With PBE, we obtain for Al5GaIn2N8 (#156) (-1.6% biaxial strain in the (0001) plane) an a-axis lattice constant of 3.190 Å, a c-axis lattice parameter of 21.37 Å, a density of 4.818 g/cm3, a mean nearest-neighbour distance of 1.927 Å, a shortest bond length from Ga to its first coordination sphere of 1.939 Å and a maximum distance from Ga to its first-shell neighbors of 1.961 Å.

Calculations on nickeline (nickel arsenide) (#194) with PBE yield a density of 7.632 g/cm3, a mean nearest-neighbour distance of 2.455 Å, an a-axis lattice constant of 3.647 Å, a c-axis lattice parameter of 5.047 Å and a mean bond length between the Ni site and its 8 nearest neighbours of 2.472 Å. In experiments on it, the density is 7.77 g/cm³ (niccolite, hexagonal) and a = 3.602, c = 5.009 Å (nickeline).

Calculations on MnNi3K2F12 (#166) with r2SCAN yield a magnetization M of 0.50 Bohr magnetons per atom.

Calculations on SnCdS2 (R-3m) with PBE yield a calculated band-gap energy of 0.23 eV.

Calculations on H2HgSiO4 (#26) with MACE-MPA-0 (machine-learned potential) yield a volume of 9.5 Å³/atom.

Calculations on SiO2 (C2/c) (-2.25% biaxial strain in the (001) plane) with CHGNet 0.3.0 (machine-learned potential) yield a volume of 15.5 Å³/atom. As measured, unstrained SiO2 (C2/c) has a volume of 17.22 Å³/atom (diffraction).

Calculations on SrTiO3 (Pm-3m) (on the lattice of SrHfO3) with PBEsol yield a conduction-band effective mass of 0.63 m_0. When SrTiO3 (Pm-3m) is measured, the electron mass is 1.8 mₑ (roughly, a density-of-states mass, at light doping, below 9 K, from the electronic specific heat, on Nb-doped single crystals).

With r2SCAN, we obtain for HfSiC2 (P-4m2) (remark: doubtful: it includes the strain energy of another functional's geometry) an E_f of -0.13 eV per atom.

With MACE-MPA-0 (machine-learned potential), we obtain for TiSiO4 (titanium orthosilicate) (#82) a volume of 19.3 Å³/atom.

With SevenNet-0 (machine-learned potential), we obtain for rhombohedral KNbO3 (R3m) (started as R3c) a volume of 13.7 Å³/atom. Measurements on KNbO3 (P4mm) find a volume of 12.98 Å³/atom (diffraction).

Calculations on Ru3IrSi4 (#6) with MACE-MPA-0 (machine-learned potential) yield a lowest Γ-point phonon frequency excluding acoustic modes (imaginary reported as negative) of 93.35 cm^-1.

Calculations on PtZrSi2 (#51) (on the lattice of TiPtSi2) with PBE yield an electronic density of states near the Fermi level (within about 0.4 eV) of 0.427 states/eV per atom.